N4 Zr3 (I4_1/amd, No. 141) was studied in B3LYP+D3(BJ)-ATM, where its calculated largest spacing between adjacent energy levels near the Fermi level equals 2.045 eV and its calculated highest occupied to lowest unoccupied eigenvalue gap equals 2.045 eV. Experiment gives N4 Zr3 (phase not stated) a band gap of 2.2 eV (approximate value).
Hf substituting for Zr in Ba2ZrTiO6 (Fm-3m) (1 in 4) was studied in LDA, where its calculated largest spacing between adjacent energy levels near the Fermi level equals 2.357 eV and its calculated highest occupied to lowest unoccupied eigenvalue gap equals 2.357 eV. Experiment gives undoped Ba2ZrTiO6 (alloy, Pm-3m) a band gap of 3.3 eV (diffuse reflectance).
A neutral Ta interstitial in LaLuTa2O8 (C2) (24-atom cell) was studied in HSE06@PBE, where its calculated largest spacing between adjacent energy levels near the Fermi level equals 3.516 eV, its calculated highest occupied to lowest unoccupied eigenvalue gap equals 0.948 eV, its total magnetic moment per cell equals 1 Bohr magnetons and its maximum local spin moment equals 0.333 Bohr magnetons.
Within r²SCAN, a Bi substitutional on Ge in 2H-SiGe (1 in 18) is found to have a calculated largest spacing between adjacent energy levels near the Fermi level of 0.355 eV and a calculated highest occupied to lowest unoccupied eigenvalue gap of 0.000 eV. When Si0.5Ge0.5 (alloy, amorphous) is measured, the optical gap is 1.45 eV (film, hydrogenated a-Si,Ge:H, about 50 at.% Ge, glow discharge, Tauc plot).
Within r2SCANh, Bi2 Cl1 Lu1 O4 (P4/mmm, No. 123) is found to have a calculated largest spacing between adjacent energy levels near the Fermi level of 2.515 eV and a calculated highest occupied to lowest unoccupied eigenvalue gap of 2.515 eV.
Within PBE+D3(BJ), a neutral S antisite on the Te site (3-fold site) in Bi4 S3 Te3 (P-1, No. 2) (30-atom cell) is found to have a calculated largest spacing between adjacent energy levels near the Fermi level of 0.289 eV and a calculated highest occupied to lowest unoccupied eigenvalue gap of 0.289 eV. Experiment gives undoped Bi2Te1.5S1.5 (alloy, R-3m) a band gap of 0.2 eV (ARPES at 10-80 K).
A Zn substitutional on Ga in F4 Ga1 K1 (I-4m2, No. 119) (1 in 5) was studied in LDA, where its calculated largest spacing between adjacent energy levels near the Fermi level equals 4.606 eV and its calculated highest occupied to lowest unoccupied eigenvalue gap equals 0.419 eV.
Within mBJ, a Pb substitutional on Ag in NaCl-type AgCl (1 in 16) is found to have a calculated largest spacing between adjacent energy levels near the Fermi level of 2.713 eV and a calculated highest occupied to lowest unoccupied eigenvalue gap of 0.000 eV. Measurements on undoped AgCl (Fm-3m) find a band gap of 3.2 eV (298 K).
Ga1 In2 P3 (P3m1, No. 156) was studied in PBEsol, where its calculated largest spacing between adjacent energy levels near the Fermi level equals 0.607 eV and its calculated highest occupied to lowest unoccupied eigenvalue gap equals 0.607 eV.
Within PBE, Cd2 Hg1 S1 Se3 Zn1 (Pm, No. 6) is found to have a calculated largest spacing between adjacent energy levels near the Fermi level of 0.265 eV and a calculated highest occupied to lowest unoccupied eigenvalue gap of 0.265 eV.
Hf1 O4 Zr1 (I4_1/a, No. 88) was studied in PBEsol, where its calculated largest spacing between adjacent energy levels near the Fermi level equals 4.296 eV and its calculated highest occupied to lowest unoccupied eigenvalue gap equals 4.296 eV.
Within PBE+D3, a neutral O-site vacancy (next to 1 Ge, 1 Si and 1 Sn) in Ge1 O8 Si1 Sn2 (C2/m, No. 12) (36-atom cell) is found to have a calculated largest spacing between adjacent energy levels near the Fermi level of 1.497 eV and a calculated highest occupied to lowest unoccupied eigenvalue gap of 1.497 eV.